Ge2Si3Sn (space group P3m1), (0001) plane strained biaxially by +3.6% by PBEsol0 => calculated VBM–CBM gap 0.8 eV
tetrataenite (FeNi) by SCAN => calculated VBM–CBM gap 0.0 eV
HfZrO4 (space group P-4m2), +2% biaxial strain in the (001) plane, other dimensions held by DFT-PBE => calculated VBM–CBM gap 4.0 eV
NbS5Ta (space group I4mm) by SCAN => calculated VBM–CBM gap 0.0 eV
HfN4Nb2Zr (space group P2/m) by DFT-PBEsol => calculated VBM–CBM gap 0.0 eV
Hf3N8Si3 (space group C2) by HSE06@PBE => calculated VBM–CBM gap 3.1 eV
Ta3TiO8 (space group Immm), at 20 GPa by AM05 => calculated VBM–CBM gap 0.0 eV
ZnAg3 (space group Cmmm) by DFT-PBE => calculated VBM–CBM gap 0.0 eV
O6Si2Ti (space group C2), external pressure of 2.5 GPa by optB88-vdW => calculated VBM–CBM gap 4.3 eV
In3GaP4 (space group P-43m), on the lattice of In3GaAs4 by PBE0 => calculated VBM–CBM gap 1.7 eV [measured: In0.75Ga0.25P (P63mc): band gap = 1.6 eV (nanostructure, 10 K, photoluminescence assigned to band-to-band emission)]
CsCl-type cesium bromide, external pressure of 1.5 GPa by DFT-r2SCAN => calculated VBM–CBM gap 5.3 eV [measured: CsBr (Pm-3m) at ambient pressure: band gap = 7.3 eV]
As2Ga2InSb (space group Imm2), (001) plane strained biaxially by +1% by DFT-r2SCAN => calculated VBM–CBM gap 0.0 eV
YScN2 (space group C2/m), +2% biaxial strain in the (001) plane by DFT-PBEsol => calculated VBM–CBM gap 0.0 eV
BaHf2O6Sr (space group P4/mmm) by DFT-PBE => calculated VBM–CBM gap 3.7 eV
Ba2CuSe6Te (space group I4/m) by DFT-PBEsol => calculated VBM–CBM gap 0.0 eV
GaTe (gallium telluride), free-standing 2D crystal by DFT-PBEsol => calculated VBM–CBM gap 1.5 eV